Computed values

DFT-PBE gives TaVC2 (P63mc) (at 5 GPa) an electronic density of states near the Fermi level (within about 0.2 eV) of 0.608 states/eV per atom.

DFT-PBE predicts that FeCo7 (Fmmm, no. 69) (-1% equibiaxial strain in (010)) has a cell volume per atom of 10.9 Å^3/atom.

PBE+U predicts that SrGdAgGe3 (Fddd, no. 70) has an enthalpy of formation of -0.51 eV/atom.

PBE+D3(BJ) gives Ga2SeS (P63mc, no. 186) a ρ of 4.475 g/cm³, a mean distance to the closest neighbouring atom of 2.419 angstrom, an a-axis length of 3.694 angstrom, a lattice parameter c of 15.73 angstrom and a Ga-site bond length averaged over the 4 nearest neighbours of 2.428 angstrom.

DFT-PBE gives TmV2Fe10 (Immm) an enthalpy of formation of -0.08 eV/atom.

PBE+D3 gives LiBeAs (P4/nmm) (+2.25% biaxial strain in the (110) plane) an average of the two in-plane principal stresses (tension taken as positive) of 1.864 GPa.

DFT-PBEsol gives MgZnSiO4 (Imma, no. 74) (+1.2% [010] uniaxial strain) a strain-induced change in total energy of 0.934 meV atom⁻¹ and an applied uniaxial stress (σ > 0 for tension) of 2.803 GPa.

PBE0@PBE predicts that InAl3As4 (Amm2) has a calculated minimum direct band gap of 2.648 eV.

PET-OMAD-S (machine-learned potential) gives Tl2In2IClBr2 (P4mm, no. 99) (-2.4% [110] uniaxial strain) a cell volume per atom of 30.1 Å^3/atom.

DFT-PBE gives LiVO2 (R3m, no. 160) (remark: doubtful) a ρ of 4.280 g/cm³, a mean distance to the closest neighbouring atom of 2.029 angstrom, an a-axis length of 2.782 angstrom, a lattice parameter c of 15.61 angstrom and a V-site bond length averaged over the 6 nearest neighbours of 2.015 angstrom. Measurements on LiVO2 (R-3m) find a density of 4.4 g/cm³.

PBE+D3(BJ) predicts that NbSnSe2Te2 (P2/m, no. 10) (-3% equibiaxial strain in (001)) has a maximum first-shell bond length around tellurium of 2.974 angstrom and a strain perpendicular to the (001) plane of 1.725 %.

DFT-PBEsol gives In2GaAlO4 (P312, no. 149) an electronic density of states near the Fermi level (within about 0.4 eV) of 0.035 states/eV per atom and a total-energy difference E − E(ordered P-3m1) of -2.991 meV atom⁻¹.

PBE+D3(BJ) gives Ga5PAs4 (R3m, no. 160) a cell volume per atom of 22.7 Å^3/atom.

r2SCAN+rVV10 predicts that WMo3S8 (P-6m2, no. 187) (+2% equibiaxial strain in (0001)) has a calculated minimum direct band gap of 1.468 eV.

DFT-PBE predicts that VBGe2 (R3m, no. 160) has a cell volume per atom of 17.4 Å^3/atom.

CHGNet 0.3.0 (machine-learned potential) predicts that Ta5NbC6 (Pmmm) has a cell volume per atom of 11.3 Å^3/atom.

DFT-PBEsol gives Ga5P3As2 (R3m, no. 160) a calculated minimum direct band gap of 1.085 eV. In the lab, GaP0.6As0.4 (alloy, F-43m) shows a smallest direct gap of 2.16 eV (polycrystal, 1e+17 carriers per cm³, 300 K, electroreflectance).

optB88-vdW predicts that WMoSe2Te2 (P-6m2, no. 187) has an enthalpy of formation of -0.28 eV/atom.

PBE0 gives hawleyite (CdS) (+1% equibiaxial strain in (001)) a calculated minimum direct band gap of 2.423 eV. Experiment gives unstrained CdS (sphalerite, F-43m) a band gap of 2.4 eV.

DFT-PBEsol gives L12 MgAg3 (Pm-3m) (remark: doubtful) an electronic density of states near the Fermi level (within about 0.2 eV) of 0.279 states/eV per atom and an average band velocity magnitude at EF of 12.55 10⁵ m/s.

DFT-PBE predicts that FeSi-type OsSi (P213, no. 198) has a cell volume per atom of 13.8 Å^3/atom. Experimentally, it has a volume of 13.22 Å³/atom (diffraction).

MEAM (force field) gives B1 AlN (-3% equibiaxial strain in (001)) a strain-induced change in total energy of 29.31 meV atom⁻¹ and an average of the two in-plane principal stresses (tension taken as positive) of -19.74 GPa.

DFT-PBEsol predicts that marshite (CuI) (-0.75% equibiaxial strain in (111)) (remark: doubtful) has an average high-frequency dielectric constant of 6.678 and an orientationally averaged refractive index in the long-wavelength limit of 2.584. When unstrained CuI (F-43m) is measured, the refractive index is 2.346 (at 589 nm, 298 K). When unstrained CuI (zincblende, F-43m) is measured, the electronic permittivity is 5.5.

DFT-PBE gives Al3PN4 (P3m1) (on the lattice of Al3BN4) a mean distance to the closest neighbouring atom of 1.810 angstrom and a P-site bond distance averaged over the first neighbor shell of 1.733 angstrom.

MS2 predicts that cubic GeTe (remark: doubtful: the gap is so narrow that the bands may be crossed or inverted) has a calculated Eg of 0.10 eV. Measurements on GeTe (amorphous) find an optical gap of 0.5 eV (300 K, photon energy where absorption coefficient is 100 cm-1, optical absorption).

DFT-PBE gives HfSe2 (P42/nmc, no. 137) (at 2 GPa) an a-axis length of 4.579 angstrom, a lattice parameter c of 6.683 angstrom, a ρ of 7.975 g/cm³, a mean distance to the closest neighbouring atom of 2.661 angstrom, a shortest bond length from Hf to its first coordination sphere of 2.661 angstrom and a maximum first-shell bond length around hafnium of 2.661 angstrom. In experiments on HfSe2 (P-3m1) at ambient pressure, the density is 7.46 g/cm³.

DFT-PBE gives In5AlP6 (P3m1, no. 156) a harmonic average of the effective mass of holes over crystal directions of 0.182 m₀.

DFT-PBE gives WTiO4 (Cmmm, no. 65) (-2% equibiaxial strain in (010)) a cell volume per atom of 10.7 Å^3/atom.

PET-OMAD-S (machine-learned potential) predicts that W3ZrO8 (P2/m, no. 10) has a cell volume per atom of 11.4 Å^3/atom.

MS2 predicts that KI (Pm-3m, no. 221) has a second-order elastic constant C44 of 3.94 GPa.

CHGNet 0.3.0 (machine-learned potential) gives Y3Ni13B2 (P6/mmm, no. 191) (+1.5% equibiaxial strain in (0001)) a strain-induced change in total energy of 3.105 meV atom⁻¹ and an average of the two in-plane principal stresses (tension taken as positive) of 2.502 GPa.

DFT-PBEsol predicts that Ge2ZrSiO6 (P4/mmm) (on the lattice of Ge2ZrTiO6) (remark: doubtful) has a harmonic average of the effective mass of holes over crystal directions of 1.583 m₀.